ScTaPd₆ (P4/mmm), uniaxially strained by +3% along [001]
functional: DFT (PBEsol)
theoretical band gap: 0.00 eV

Hf₅WCN₅ (P3m1), 8 GPa
functional: DFT (PBEsol)
theoretical band gap: 0.00 eV

PbSnSTe (R3m), under biaxial strain of +2.4% in the (0001) plane
functional: DFT (PBE)
theoretical band gap: 0.24 eV

HfTaW2Si4 (Pmmm)
functional: DFT (PBEsol)
theoretical band gap: 0.00 eV

Al₂ScInN₄ (P2/m), +2.4% strain along the [001] axis, no transverse cell relaxation
functional: WC
theoretical band gap: 1.70 eV

InGaAs2 (Cm), Cm order with 61% unlike pairs
functional: HSE06 hybrid DFT
theoretical band gap: 0.70 eV
observed: Ga0.5In0.5As (alloy, F-43m): band gap = 0.81 eV

potassium hexabromoselenate (K₂SeBr₆) (Fm3̄m), uniaxially strained by +1% along [111]
functional: GLLB-SC
theoretical band gap: 2.99 eV

Pd₂TeSeS₂ (Pc), +3.6% strain along the [001] axis, no transverse cell relaxation
functional: r2SCAN meta-GGA
theoretical band gap: 0.63 eV

ordered PtGe₀.₅Si₀.₅ (P4/mmm), 4 GPa
functional: r2SCAN meta-GGA
theoretical band gap: 0.00 eV

alpha-tin monoselenide, uniaxially strained by +0.75% along [010]
functional: DFT-LDA
remark: doubtful: the k-points may have missed a band edge, or a crossing of bands
theoretical band gap: 0.51 eV
observed: unstrained SnSe (orthorhombic GeSe-type, Pnma): band gap = 0.92 eV

Ti3PdSi4 (Pm)
functional: SCAN
theoretical band gap: 0.00 eV

gallium(II) sulfide (GaS), nanosheet
functional: HSE03
theoretical band gap: 3.07 eV